DFT results

| Crystal | Space group | System | measured | Functional | Remark | V/N [Å³/atom] |
|---|---|---|---|---|---|---|
| Li3TaSe4 | I-42m | - | - | HSEsol | - | 24.4 |
| ordered AsGaS₁.₅Te₁.₅ | R3m | +1% biaxial strain in the (0001) plane | - | r2SCAN+rVV10 | - | 23.5 |
| Ag₂ZnSnSTe₃ | Cm | +1% biaxial strain in the (001) plane | - | GGA-PBEsol | - | 28.9 |
| ordered Al₀.₆₂₅Ga₀.₃₇₅P₀.₇₅Sb₀.₂₅ | Cm | - | - | r²SCAN | - | 22.4 |
| C₈H₄N₂ | P2₁/c | - | volume = 11.77 Å³/atom (293 K, diffraction) | rVV10 | - | 10.9 |
| indium gallium arsenide (In₆GaAs₇) | R3 | - | - | r²SCAN | - | 27.6 |
| Ag₂ZnSiO₄ | Pc | -1.6% biaxial strain in the (001) plane | unstrained Ag2ZnSiO4 (Pc): volume = 12.98 Å³/atom (diffraction) | GGA-PBEsol | - | 12.6 |
| yttrium manganese copper phosphide (YMnCuP₂) | I4̄m2 | - | - | GGA-PBEsol | not the ground state | 14.3 |
| intermetallic ScIr₂Ga | Fm3̄m | - | - | HSE | - | 15.0 |
| indium copper oxide (InCu₇O₄) | C2/m | - | - | SevenNet-l3i5 (machine-learned potential) | doubtful: it relaxed to a cell whose proportions differ from the given one's by over 8% | 13.7 |
| ordered Sn₀.₅Ge₀.₅Se₀.₁₂₅S₀.₁₂₅Te₀.₇₅ | P1̄ | - | - | GGA-PBEsol | - | 26.9 |
| NaRuBiSbO₆ | R3 | - | - | r²SCAN | - | 13.1 |
| magnesium tin sulfide (Mg₂SnS₄) | I4̄2m | - | - | GGA-PBEsol | - | 24.9 |
| Zn5HgSe6 | P1 | - | - | Stillinger-Weber (force field) | doubtful: it relaxed to a cell whose proportions differ from the given one's by over 8% | 22.3 |
| barium lanthanum manganese sulfide (BaLaMn₂S₅) | P4/mmm | at 8 GPa | - | GGA-PBEsol | - | 18.7 |
| intermetallic Ru₂Co₂Ni₃ | Cmmm | - | - | SevenNet-0 (machine-learned potential) | - | 12.0 |